Ca2ScRuO6 (space group P21/c) was studied in HSE06, where its computed minimum direct band gap equals 2.47 eV and its computed electronic band gap E_g with SOC included equals 2.24 eV. Ag2CdGeSe3S (space group Cm, #8) was studied in r2SCAN+rVV10, where its E_f equals -0.4 eV atom⁻¹. TlPr3O6 (space group Cmc2_1, #36) was studied in HSE06 (remark: 4f levels left out), where its computed minimum direct band gap equals 3.18 eV. Mg3Ge9B36C (space group R3m) was studied in PBEsol, where its E_f equals -0.1 eV atom⁻¹. Within r2SCAN+rVV10, CuAl3As2Se2 (space group P-4m2, #115) is found to have a compression modulus of 76 GPa. AgInSnSe4 (space group I-4) was studied in r2SCAN+rVV10, where its ρ equals 5.49 g/cm^3, its formation energy ΔE_cp relative to the most competing phases equals 16 meV/atom and its atomisation energy per atom equals 3.33 eV atom⁻¹. Bi4Se3S3 (space group Pmc2_1, #26) was studied in strained cells' levels (r2SCAN, without spin-orbit coupling), where its valence-band deformation potential equals 1.7 eV. Within r2SCAN, the (211) face of InS (space group I4/mmm, #139) is found to have an ionisation energy of 5.2 eV. The (11-1) face of Pd3B (space group C2/m, #12) was studied in r2SCAN, where its electron work function equals 4.6 eV. Ba2ZnSe3 (space group Pnma, #62) was studied in r2SCAN, where its shear modulus equals 23 GPa and its Young modulus equals 57 GPa. NaNbS2 (space group P6_3/mmc, #194) was studied in HSE06, where its E_f equals -1.4 eV atom⁻¹. Within r2SCAN, TiPN3 (space group C2/c, #15) is found to have a net magnetization of 0.0 μ_B/atom. Cu2GaS3 (space group Cc, #9) (temperature: 300) was studied in Boltzmann equation in PET-MAD, on a structure that the potential relaxed and DFT didn't (remark: without scattering by electrons; metallic, and in good metals electrons carry most of the heat; the lattice part leaves out scattering by electrons, so may be too high), where its b-axis lattice thermal conductivity at 300 K (machine-learned interatomic potential, phonon BTE) equals 12.41 W/mK and its MLIP-based BTE lattice thermal conductivity along c at 300 K equals 15.49 W/mK. ZnIn2GeN4 (space group I-42m, #121) was studied in AMSET without the carriers' screening of phonons (r2SCAN's bands fitted to HSE06's, with spin-orbit coupling), where its electron mobility at 900 K (AMSET) equals 127 cm²/Vs, its maximum n-type power factor at 900 K (AMSET) equals 5.9 μW/(cm K²), its AMSET thermopower at n = 10¹⁹ cm⁻³ and T = 900 K equals -190 μV/K, its peak n-type ZT at 900 K with an assumed lattice thermal conductivity equals 0.39, its AMSET-calculated n-type mobility at 900 K along the axis with the second-highest mobility equals 127 cm²/Vs and its polar optical phonon scattering rate of electrons in the pure crystal at 900 K equals 81.0 per ps. Within r2SCAN, MgSbO3 (space group R3, #146) is found to have a shear modulus of 65 GPa and a Young modulus of 166 GPa. Within r2SCAN, Ir4Cu (space group R-3m, #166) is found to have a net magnetization of 0.0 μ_B/atom. Within r2SCAN, Bi3InTa4O16 (space group P2, #3) (temperature: 300) is found to have a highest principal lattice thermal conductivity (LTC) at 300 K from an r2SCAN phonon BTE calculation of 2.53 W/mK, a Tr(κ_L)/3 of the isotopically pure material at 300 K (BTE, r2SCAN functional) of 1.99 W/mK, a fractional four-phonon contribution to the inverse lifetime of heat-carrying phonons at 300 K from Boltzmann transport theory at the r2SCAN level of 8.7 %, a cutoff MFP giving half of the total lattice thermal conductivity at 300 K by the BTE with the r2SCAN meta-GGA of 10.3 nm, a lattice thermal conductivity along the a axis at 300 K from the Boltzmann transport equation with r2SCAN of 1.71 W/mK and a lattice thermal cond. κ_latt ∥ b (T = 300 K, r2SCAN, Boltzmann eq.) of 1.77 W/mK. Within r2SCAN+rVV10, BiSb (space group R3m) is found to have a mean atomic volume of 33 Å^3/atom. MgCrV(PO4)2(OH)2 (space group P-1, #2) was studied in r2SCAN+U, where its max. atomic moment equals 2.45 μ_B, its magnetic polarization J equals 0.00 T and its energy gain of the FM state over the most stable alternative spin configuration equals -1 meV per magnetic atom. Sn2MoO6 (space group P42/mnm) was studied in HSE06, where its electronic part of the relative permittivity (ε_el) equals 4.68, its wavenumber of the lowest optical phonon at the Γ point equals -45 cm⁻¹ and its max. Gamma-point phonon frequency (incl. LO/TO splitting) equals 775 cm⁻¹. The (211) face of Zr3Ir (space group I-42m, #121) was studied in r2SCAN, where its surface energy equals 1.9 J/m^2. Within r2SCAN with the gap of HSE06, with independent particles, Cd8TeSe7 (space group F-43m) is found to have a largest principal refractive index at 1550 nm of 2.56. Within r2SCAN, Al2Si2O7 (space group C2/c, #15) is found to have an electronic part of the relative permittivity (ε_el) of 2.71, a wavenumber of the lowest optical phonon at the Γ point of 130 cm⁻¹ and a max. Gamma-point phonon frequency (incl. LO/TO splitting) of 1182 cm⁻¹. Within r2SCAN+rVV10, Zn2InSe4 (space group I-4, #82) is found to have a compression modulus of 40 GPa. Measurements on Ba3SiO5 (I4/mcm) find a volume of 16.62 Å³/atom (diffraction). Within HSE06, Ba3SiO5 (space group I4/mcm, #140) is found to have a mean atomic volume of 17 Å^3/atom. Tm2Au2Sn (space group P42/mnm) was studied in r2SCAN, where its spectral bandwidth of optical hyperbolicity equals 0.00 eV, its C*_ab equals 3.8, its L* equals 83, its a* (+ red, − green) equals -3, its b* component in CIE L*a*b* color space equals 3 and its lowest principal plasma energy equals 2.82 eV. BaOsSi (space group P4/nmm) was studied in vdW-DF3-opt2, where its E_f equals -0.4 eV atom⁻¹. Within r2SCAN, Ti3MoN4 (space group Pm-3m) is found to have a shear modulus of 167 GPa and a Young modulus of 425 GPa. Experimentally, HgNO3 (P21) has a volume of 15.12 Å³/atom (diffraction). Within rev-vdW-DF2, HgNO3 (space group P2_1, #4) is found to have a mean atomic volume of 16 Å^3/atom. Within HSE06, Mg2ZnTe3 (space group Cmc2_1, #36) is found to have a computed minimum direct band gap of 3.02 eV. Within G0W0 from HSE06, with spin-orbit coupling where it matters, averaged at 300 K, over all directions, CdZn3O4 (space group P3m1, #156) (start: HSE06, carriers: electrons) is found to have a mean G₀W₀ electron effective mass of 0.22 m_0. Within r2SCAN, Sc5OsZn4 (space group R-3m, #166) is found to have a shear modulus of 53 GPa and a Young modulus of 134 GPa.